Simulation summary

| Formula | Symmetry | Method | r²SCAN bandgap including SOC [eV] | lab value |
|---|---|---|---|---|
| tetradymite-type Bi2Te2Se | R-3m | r²SCAN + SOC | 0.23 | band gap 0.3 eV (kawazulite, rhombohedral tetradymite-type, single crystal, 295 K, infrared reflectance with Kramers-Kronig analysis) |
| SnGe$_2$Se$_3$ | #11 | r²SCAN + SOC | 0.60 | - |
| Na$_2$Ag$_2$ThS$_4$ | #12 | r²SCAN + SOC | 2.03 | - |
| YIn$_3$Br$_6$ | #14 | r²SCAN + SOC | 2.90 | - |
| Mg(N$_3$)$_2$·6H$_2$O | #69 | r²SCAN + SOC | 5.08 | - |
| C$_{12}$H$_8$N$_4$O | #43 | r²SCAN + SOC | 3.60 | - |
| Pb$_2$Se$_5$ | #1 | r²SCAN + SOC | 0.22 | - |
| Sr2TeSe | P4/mmm | r²SCAN + SOC | 2.08 | - |